Simulation summary

[DFT (r2SCAN)] Y2S2Se (Immm), at the lattice parameters of Sc2S2Se: average nearest-neighbour interatomic distance = 2.594 Å, average of the 6 shortest interatomic distances from the Y site = 2.647 Å
[DFT (PBEsol)] Rh6SnSb (Fm-3m) (remark: without LO-TO splitting): highest phonon wavenumber at q = 0 (without LO–TO splitting) = 240 1/cm
[WC] RuTe2 (Pa-3), at 1 GPa (remark: doubtful: the gap is so narrow that the bands may be crossed or inverted): theoretical bandgap energy = 0.03 eV [experiment: RuTe2 (Pa-3) at ambient pressure: band gap 0.39 eV (single crystal, optical absorption)]
[DFT (r2SCAN)] RuPdNi2 (P4/mmm), on the lattice of MnPdNi2 (remark: doubtful: the cells may be in different spin or electronic states, so their differences needn't come from the stated change): lowest ω_opt(Γ) (< 0 if imaginary) = 131.8 1/cm
[DFT (r2SCAN)] MgAl2Se4 (P-42m): density ρ = 3.696 g cm⁻³, average nearest-neighbour interatomic distance = 2.434 Å, a = 5.464 Å, cell parameter along the c axis = 5.932 Å, average of the 4 shortest interatomic distances from the Al site = 2.412 Å
[hybrid DFT (HSE06)] VCr3Se3S3 (P1) (remark: not the ground state): largest atomic spin magnetic moment = 3.145 μB
[DFT (r2SCAN)] Ba2TiZrO6 (Amm2): V/N = 14.1 A^3/atom
[r²SCAN+D3(BJ)] ZrTiTe4 (P2/m), sheared by +1.8% between the [010] and [100] axes: strain energy per atom = 0.451 meV/atom, shear stress = 0.290 GPa
[DFT (r2SCAN)] Ag2CdThTe4 (P2/m): directional harmonic mean hole mass ⟨1/mh*⟩⁻¹ = 0.370 mₑ
[DFT (PBEsol)] RbNaH2Cl4 (I422): heat of formation = -1.25 eV per atom
[DFT (r2SCAN)] TaNb2Co6Ga3 (Immm): density ρ = 9.921 g cm⁻³, average nearest-neighbour interatomic distance = 2.560 Å, a = 4.186 Å, unit-cell edge length b = 5.918 Å, cell parameter along the c axis = 12.56 Å, average bond length from Ta to its 8 closest atoms = 2.558 Å
[hybrid DFT (HSE06)] Hf3N (P6322): lowest ω_opt(Γ) (< 0 if imaginary) = 91.76 1/cm
[DFT (PBEsol)] AuAgIn4 (P4/mmm): lowest ω_opt(Γ) (< 0 if imaginary) = 53.96 1/cm
[DFT (PBEsol)] MoNi2 (P6/mmm): bulk modulus B = 262 GPa
[DFT (PBEsol)] Ga4Al3As7 (R3m): V/N = 22.7 A^3/atom
[DFT (PBEsol)] MgZnTiSnO6 (R3): heat of formation = -2.29 eV per atom
[r²SCAN-L] Ca2OTe (P4/nmm): electron effective mass = 0.38 mₑ
[SevenNet-l3i5 (machine-learned potential)] Na2CuAs (Cmcm): V/N = 21.3 A^3/atom
[DFT (PBEsol)] YRhTe (F-43m) (remark: without LO-TO splitting): highest phonon wavenumber at q = 0 (without LO–TO splitting) = 189 1/cm
[DFT (PBEsol)] Li4BaSb2 (R-3m): density ρ = 4.045 g cm⁻³, average nearest-neighbour interatomic distance = 2.883 Å, a = 4.729 Å, cell parameter along the c axis = 25.98 Å, average of the 7 shortest interatomic distances from the Sb site = 2.870 Å
[AM05] RbMgBiBr6 (P312), at the lattice parameters of CsMgBiBr6 (remark: doubtful: it relaxed to a cell whose proportions differ from the given one's by over 8%): theoretical bandgap energy = 3.38 eV
[PET-OMat-S (machine-learned potential)] HfTaAsP (P63mc): GH = 75.29 GPa, Young's modulus (Voigt–Reuss–Hill average) = 193.9 GPa, second-order elastic constant C11 = 218.7 GPa, second-order elastic constant C12 = 103.8 GPa, second-order elastic constant C13 = 126.5 GPa, second-order elastic constant C33 = 223.0 GPa
[DFT (PBEsol)] InAl3P3Sb (P3m1), at the lattice parameters of InAl3P3As: lowest ω_opt(Γ) (< 0 if imaginary) = 37.58 1/cm
[r²SCANh+SOC] Sr2LuBiO6 (Fm-3m): V/N = 14.8 A^3/atom
[SevenNet-0 (machine-learned potential)] BaSrCoPdN (Imma): heat of formation = -0.45 eV per atom
[DFT (r2SCAN)] CaC2-type BaO2: V/N = 16.6 A^3/atom [experiment: volume 16.52 Å³/atom (diffraction)]
[GW (G0W0@PBE)] LiZnP (F-43m): theoretical minimum direct energy gap = 2.479 eV
[hybrid DFT (HSE06)] SrCaAsBr (R3m) (remark: doubtful): electron effective mass = 0.27 mₑ
[DFT (PBEsol)] HfTiGe2O8 (I-4), at 4 GPa: V/N = 9.7 A^3/atom
[hybrid DFT (HSE06)] Zr4Ti2O3 (C2/m): DOS near EF (about ±0.4 eV) = 0.247 states/eV per atom, highest Gamma-point phonon wavenumber of the calculated cell = 463.5 1/cm, energy relative to the composition-weighted average of Ti2O and Zr2O in their P-3m1 forms = 64.53 meV/atom
[DFT (PBEsol)] SnSe2 (Pbcn) (remark: without LO-TO splitting): highest phonon wavenumber at q = 0 (without LO–TO splitting) = 203 1/cm
[DFT (r2SCAN)] Ga3NPAs (P3m1), at a pressure of 15 GPa: DOS near EF (about ±0.2 eV) = 0.060 states/eV per atom